* Li₃Cu₁₂Si₄ (lithium copper silicide) (No. 220): r2SCAN mean atomic volume 12 Å3/atom
* calcite-type GaBO3 (R-3c): r2SCAN mean atomic volume 9 Å3/atom [lab value: volume 8.53 Å³/atom (100 K, diffraction)]
* Gd₃Si₂B₂ (No. 71): r2SCAN mean atomic volume 18 Å3/atom
* HgCu₂GeSeS₃ (No. 8): r2SCAN mean atomic volume 21 Å3/atom
* Cu2Ge (Pnma): r2SCAN mean atomic volume 13 Å3/atom
* Ca4Dy2NiAl2O11 (C2/m), no spin: r2SCAN mean atomic volume 12 Å3/atom
* Mg₂MnF₆ (magnesium manganese fluoride) (No. 136): r2SCAN+U mean atomic volume 12 Å3/atom
* intermetallic K₂AuBi (No. 63): r2SCAN+rVV10 mean atomic volume 34 Å3/atom
* ZrNiGe (zirconium nickel germanide) (No. 62): r2SCAN mean atomic volume 16 Å3/atom
* Mg4NbRh5 (P4/m): r2SCAN mean atomic volume 15 Å3/atom
* K₃As₄OBr₂Cl₄F₇ (No. 1): HSE06 mean atomic volume 26 Å3/atom
* MoSi2CN3 (R3m): r2SCAN mean atomic volume 11 Å3/atom
* SrCu2O4 (Cmmm): HSE06 mean atomic volume 14 Å3/atom
* BP (No. 194): r2SCAN+rVV10 mean atomic volume 18 Å3/atom [lab value: BP (F-43m): volume 11.77 Å³/atom (diffraction)]
* OsPt2 (P-3m1): optB86b-vdW mean atomic volume 15 Å3/atom
* KSbS₂ (No. 15): r2SCAN+rVV10 mean atomic volume 29 Å3/atom
* MgGa2GeN4 (I-42m): HSE06 mean atomic volume 12 Å3/atom
* Cs₃CuO₃ (cesium copper oxide) (No. 14): r2SCAN+U mean atomic volume 23 Å3/atom
* rutile-type ZrO₂ (No. 136): r2SCAN+rVV10 mean atomic volume 13 Å3/atom [lab value: ZrO2 (P21/c): volume 11.74 Å³/atom (diffraction)]
* InV7O18 (P1): r2SCAN+U mean atomic volume 20 Å3/atom
* ScSbTe3 (Fddd): HSE06 mean atomic volume 33 Å3/atom
* Ni3P (Pnma): r2SCAN mean atomic volume 11 Å3/atom [lab value: Ni3P (I-4): volume 10.98 Å³/atom (diffraction)]
* Re₂Mo₁₀ThPbSe₄S₁₂ (No. 2): r2SCAN mean atomic volume 19 Å3/atom
* PbVO3 (Pnma): r2SCAN+U mean atomic volume 16 Å3/atom [lab value: PbVO3 (P4mm): volume 13.49 Å³/atom (293 K, diffraction)]
* Fe₆GeTe₄Se₄ (No. 21): r2SCAN mean atomic volume 26 Å3/atom
* CsBiC₂O₆ (No. 4): r2SCAN+rVV10 mean atomic volume 15 Å3/atom
* Ag3Ge5P6 (I-43m): r2SCAN+rVV10 mean atomic volume 20 Å3/atom [lab value: volume 19.64 Å³/atom (diffraction)]
* LuBiAlTe₃ (lutetium bismuth aluminum telluride) (No. 164): r2SCAN+D4 mean atomic volume 34 Å3/atom
* DyScS3 (Pnma): r2SCANh mean atomic volume 21 Å3/atom
* V₅CN₄ (No. 187): PBEsol mean atomic volume 8 Å3/atom
* wurtzite CdSe (No. 186): r2SCAN+rVV10 mean atomic volume 28 Å3/atom [lab value: volume 28.05 Å³/atom (diffraction)]
* CuLiB₃N₃I₂ (No. 4), spin-paired calculation: r2SCAN+rVV10 mean atomic volume 17 Å3/atom